| compound | space group | system | theory | volume [Å³ per atom] | measured |
|---|---|---|---|---|---|
| Cu2RuO5 | I4mm | - | r2SCAN+U+rVV10 | 15.9 | - |
| gamma-molybdenum monocarbide | #187 | - | LDA | 10.0 | - |
| Mo₈N₇ | #187 | spin-restricted | r2SCAN | 10.5 | - |
| Ca₅YGe₃ | #44 | - | r2SCAN | 29.9 | - |
| BaRu₂P₂ | #139 | - | r2SCAN | 19.9 | - |
| Mn2P | Pnma | - | r2SCAN | 12.0 | Mn2P (P-62m): volume = 12.26 Å³/atom (diffraction) |
| SiTe2 | R3 | - | r2SCAN+rVV10 | 36.6 | - |
| Cs₃Rh₂Se₄ | #15 | - | r2SCAN | 33.4 | - |